Computed values

With PET-OMat-S (machine-learned potential), we obtain for Re3 Si4 (space group I4/mmm) a volume of 13 Å³/atom.
Calculations on Rh1 W3 (space group Immm) with r2SCAN meta-GGA yield an average DOS within approximately ±0.2 eV of the Fermi level of 0.875 states/eV per atom, a mean Fermi speed of 3.669 10⁵ m/s, an isotropically averaged Drude plasma energy of 5.231 eV and an orientationally averaged ρλ figure of merit of 8.402 10⁻¹⁶ Ω m².
Experiment gives unstrained Bi2O2Se (I4/mmm) a thermal conductivity of 1 W/(m K) (polycrystal, 295 K, measured total). Experiment gives unstrained Bi2O2Se (I4/mmm) a thermal conductivity of 1.74 W/(m K) (single crystal, in the basal plane, 300 K, frequency-domain thermoreflectance) and a thermal conductivity of 0.92 W/(m K) (single crystal, along c, 300 K, frequency-domain thermoreflectance). With DFT (PBEsol), we obtain for Bi2O2Se (space group I4/mmm) (+3.6% shear strain between [100] and [001]) a lowest optical phonon frequency at Γ (imaginary shown as negative) of 51.10 cm-1, an isotropic average of the lattice thermal conductivity tensor at 300 K of 2.715 W/mK, a lattice contribution to the thermal conductivity normal to the c axis at 300 K of 3.270 W/mK, a lattice thermal conductivity κL along c at 300 K of 1.603 W/mK and a directionally averaged lattice thermal conductivity at 300 K without isotope scattering of 2.734 W/mK.
Calculations on Hf1 O8 Ti1 Zr2 (space group P-42m) (+0.5% biaxial strain in the (100) plane) with DFT (PBEsol) yield an E_strain of 0.722 meV/atom and a mean in-plane stress σ∥ (positive = tensile) of 2.142 GPa.
With HSE06 hybrid DFT, we obtain for Cl2 Rb1 (space group C2/m) a heat of formation of -1.4 eV atom⁻¹.
With PET-MAD-S 1.6 (machine-learned potential), we obtain for LaPtSn (space group P-6m2) (-2.4% biaxial strain in the (11-20) plane) a lowest optical phonon frequency at Γ (imaginary shown as negative) of 60.43 cm-1.
With DFT (PBEsol), we obtain for Zn5S4Te (space group I-4) a static εr of 10.
With EV93, we obtain for Sr3Ta2O8 (space group R-3m) an electron effective mass m* of 0.47 m_0.
As measured, Ta2O5 (Amm2) at ambient pressure has a band gap of 4.0 eV (powder, diffuse reflectance). With DFT (PBEsol), we obtain for tantala (space group C2/m) (at 9 GPa) a theoretical minimum direct band gap of 2.145 eV.
With HSE06 hybrid DFT, we obtain for P1 S1 Ti1 (space group Immm) a heat of formation of -1.2 eV atom⁻¹.
With r2SCAN meta-GGA, we obtain for Cs1 H2 Rb1 Se2 (space group Pm) a reciprocal of the direction-averaged inverse hole effective mass of 1.005 m_0.
With PET-MAD-S 1.6 (machine-learned potential), we obtain for As1 K1 Li1 Rb1 (space group F-43m) a volume of 33 Å³/atom.
With HSE06 hybrid DFT, we obtain for Ba1 La1 O6 Sr1 Ta1 (space group Cm) a theoretical electronic band gap of 5.2 eV.
Calculations on Ag1 Cu2 Pt4 Ti3 (space group Pmmm) with r2SCAN meta-GGA yield a density of 12.97 g cm⁻³, a ⟨dNN⟩ of 2.692 Å, an a-axis length of 2.821 Å, a cell length b of 3.656 Å, a unit-cell parameter c of 14.39 Å and a Cu–neighbour distance averaged over the 12 closest atoms of 2.722 Å.
With DFT (PBEsol), we obtain for magnesium hexafluorotitanate (space group Fm-3m) a volume of 14 Å³/atom.
Calculations on Ge1 Pt1 S1 (space group P213) with AM05 (remark: doubtful: it includes the strain energy of another functional's geometry) yield a heat of formation of -0.6 eV atom⁻¹.
With optB88-vdW, we obtain for Sr2CaIn2As4 (space group C2/m) (remark: doubtful: it includes the strain energy of another functional's geometry) a mixing enthalpy with respect to C2/m Sr3In2As4 and C2/m Ca3In2As4 of -4.116 meV/atom.
With DFT (PBEsol), we obtain for FeNi4 (space group Immm) (+3% biaxial strain in the (100) plane) an average DOS within approximately ±0.2 eV of the Fermi level of 1.209 states/eV per atom, a spin polarization ratio near the Fermi energy of -72.20 %, a maximum spin magnetic moment on a single atom of 2.736 μ_B, an E_strain of 25.17 meV/atom and a mean in-plane stress σ∥ (positive = tensile) of 12.14 GPa.
With B1WC, we obtain for Cd1 Pb1 S1 Se1 (space group P-6m2) (on the lattice of MgPbSSe) a theoretical electronic band gap of 1.2 eV.
Calculations on In1 Sc1 Y1 (space group P4/nmm) with r2SCAN meta-GGA yield a volume of 27 Å³/atom.
With PET-MAD-S 1.6+D3(BJ) (machine-learned potential), we obtain for At4 Ca4 Cl3 F1 (space group I-42m) (remark: doubtful: it relaxed to a cell whose proportions differ from the given one's by over 8%) a volume of 30 Å³/atom.
As measured, unstrained CdS (F-43m) has a volume of 24.81 Å³/atom (diffraction). With Stillinger-Weber (force field), we obtain for cadmium sulphide (space group R3m) (+2.25% biaxial strain in the (0001) plane) a volume of 26 Å³/atom.
Calculations on Ca2 F2 Se1 (space group I4/mmm) with r2SCAN meta-GGA (remark: without LO-TO splitting) yield a highest Γ-point phonon frequency of 368 cm-1.
With PET-OMat-S (machine-learned potential), we obtain for Al1 Au2 La1 (space group R-3m) (remark: doubtful: it relaxed to a cell whose proportions differ from the given one's by over 8%) a shear modulus (VRH average) of 22.80 GPa, an E_VRH of 62.60 GPa, a second-order elastic constant C11 of 127.3 GPa, a second-order elastic constant C12 of 63.95 GPa, a second-order elastic constant C13 of 68.69 GPa and a second-order elastic constant C33 of 90.47 GPa.
Calculations on CaMgS2 (space group Cmcm) with r2SCAN meta-GGA yield a volume of 22 Å³/atom.
With r2SCAN meta-GGA, we obtain for Cu1 Ta3 (space group P4/mmm) an a-axis length of 3.295 Å, a unit-cell parameter c of 6.071 Å, a density of 15.28 g cm⁻³ and a ⟨dNN⟩ of 2.766 Å.
With HSE12s, we obtain for bismuth-I a lowest optical phonon frequency at Γ (imaginary shown as negative) of 92.36 cm-1.
With DFT (PBEsol), we obtain for PdPt7Si4 (space group I-42m) a heat of formation of -0.7 eV atom⁻¹.
Calculations on Al1 Ni4 Zn1 Zr2 (space group P-3m1) with HSEsol yield a theoretical electronic band gap of 0.0 eV.
Calculations on Li1 Na1 S4 Ta2 (space group P-3m1) (-1.5% biaxial strain in the (0001) plane) with HSE06 hybrid DFT yield an a-axis length of 3.302 Å, a unit-cell parameter c of 13.67 Å, a density of 6.688 g cm⁻³, a ⟨dNN⟩ of 2.518 Å, a shortest Na–X distance (X in the first shell) of 2.781 Å and a distance from Na to its farthest first-shell neighbor of 2.781 Å.
Calculations on Pd2 Pt1 V1 (space group P4/mmm) (-2.4% biaxial strain in the (100) plane, other dimensions held) with HSE06 hybrid DFT (remark: without LO-TO splitting) yield a highest Γ-point phonon frequency of 243 cm-1.
With DFT (PBEsol), we obtain for Au3 In2 Sn1 (space group R32) a lowest optical phonon frequency at Γ (imaginary shown as negative) of 32.37 cm-1.